trigonal cadmium(II) sulfide (P3m1, no. 156) was studied in DFT (PBEsol), where its atomic volume equals 25 Å³/atom. As measured, CdS (F-43m) has a volume of 24.81 Å³/atom (diffraction).
tetragonal ordered ScTe0.5S0.5 (P4/mmm, no. 123) was studied in r²SCAN-L, where its atomic volume equals 22 Å³/atom.
CaCu2Ga (R-3m) was studied in MACE-MPA-0 (machine-learned potential), where its atomic volume equals 20 Å³/atom.
triclinic C6H14F2N2O10Sn2 (P-1, no. 2) (under an applied pressure of 2 GPa) was studied in r²SCAN+rVV10, where its atomic volume equals 9 Å³/atom. In the lab, C6H14F2N2O10Sn2 (P-1) at ambient pressure shows a volume of 9.83 Å³/atom (diffraction).
CdHg2Zn2S5 (R3m) (at 4 GPa) was studied in Stillinger-Weber (force field), where its atomic volume equals 22 Å³/atom.
Within PET-OMat-S (machine-learned potential), hexagonal Li2Ba2PBi (P-6m2, no. 187) is found to have an atomic volume of 30 Å³/atom.
GeIn2S4 (C2/m) was studied in PET-MAD-S 1.6 (machine-learned potential), where its atomic volume equals 22 Å³/atom.
Within DFT (PBEsol), NaScTe2 (R-3m) is found to have an atomic volume of 28 Å³/atom.
trigonal NbWMn4 (P-3m1, no. 164) ((0001) in-plane biaxial strain of +2%) was studied in r²SCAN+SOC, where its atomic volume equals 13 Å³/atom.
Within MACE-MPA-0 (machine-learned potential), monoclinic LaY3Ge2Mo2O16 (C2, no. 5) ((010) in-plane biaxial strain of +3%) is found to have an atomic volume of 13 Å³/atom.
CsAlTe2 (Immm) (at 2 GPa) was studied in DFT (PBEsol), where its atomic volume equals 35 Å³/atom.
Within hybrid DFT (HSE06), tetragonal NaHg2AlS4 (I-42m, no. 121) is found to have an atomic volume of 24 Å³/atom.
AgCO3 (R-3c) (+3% biaxial strain in the (0001) plane) was studied in DFT (PBEsol), where its atomic volume equals 11 Å³/atom.
monoclinic Cu3AsS3Se (Cm, no. 8) was studied in MACE-MPA-0 (machine-learned potential), where its atomic volume equals 19 Å³/atom.
C4H12Cl2CoN20 (P4nc) (at 8 GPa) was studied in PET-OMat-S (machine-learned potential), where its atomic volume equals 8 Å³/atom. Experimentally, C4H12Cl2CoN20 (P4nc) at ambient pressure has a volume of 10.23 Å³/atom (153 K, diffraction).
tetragonal CoPtPd2 (I-4m2, no. 119) was studied in DFT (r2SCAN), where its atomic volume equals 14 Å³/atom.
triclinic CuAg3Hg2Si2S8 (P1, no. 1) (under an applied pressure of 0.5 GPa) was studied in hybrid DFT (HSE06), where its atomic volume equals 22 Å³/atom.
Within SevenNet-l3i5 (machine-learned potential), tetragonal Mn2IrCo2PdGa2 (P-4m2, no. 115) is found to have an atomic volume of 13 Å³/atom.
rhombohedral graphite (C) (R-3m) was studied in vdW-DF3-opt1, where its atomic volume equals 9 Å³/atom. In the lab, C (R-3m) shows a volume of 8.74 Å³/atom (diffraction).
Within DFT (PBEsol), rhombohedral Cu6Ge (R-3m, no. 166) (under an applied pressure of 4 GPa) is found to have an atomic volume of 12 Å³/atom.
rhombohedral Bi6TeO12 (R-3, no. 148) was studied in MS2, where its atomic volume equals 15 Å³/atom.
orthorhombic AuHgS (Cmcm, no. 63) was studied in optPBE-vdW, where its atomic volume equals 26 Å³/atom.
hexagonal Pb3Si3N8 (P-6, no. 174) ((0001) in-plane biaxial strain of -1.6%) was studied in DFT (r2SCAN), where its atomic volume equals 13 Å³/atom.
Within HSE06+D3, orthorhombic R-12 (Fdd2, no. 43) (under an applied pressure of 4 GPa) is found to have an atomic volume of 16 Å³/atom.
Within DFT (r2SCAN), trigonal In4Al2NAs5 (P3m1, no. 156) is found to have an atomic volume of 24 Å³/atom.
trigonal TiVS2 (P-31m, no. 162) was studied in MACE-MPA-0 (machine-learned potential), where its atomic volume equals 14 Å³/atom.
Within EAM (force field), rhombohedral NiAg2Cu4 (R3m, no. 160) (under an applied pressure of 15 GPa) is found to have an atomic volume of 12 Å³/atom.
trigonal PbZn7O8 (P3m1, no. 156) was studied in PET-OMAD-S (machine-learned potential), where its atomic volume equals 13 Å³/atom.
orthorhombic FeCo (Pnma, no. 62) was studied in DFT (r2SCAN), where its atomic volume equals 11 Å³/atom. In experiments on FeCo (Pm-3m), the volume is 11.66 Å³/atom (diffraction).
orthorhombic Sc3Zn4Si4 (Immm, no. 71) was studied in GAM, where its atomic volume equals 15 Å³/atom.
Within DFT (PBEsol), rhombohedral Y6IrO12 (R-3, no. 148) is found to have an atomic volume of 13 Å³/atom.
cubic La6C2BiSb (Fm-3m, no. 225) was studied in DFT (PBEsol), where its atomic volume equals 27 Å³/atom.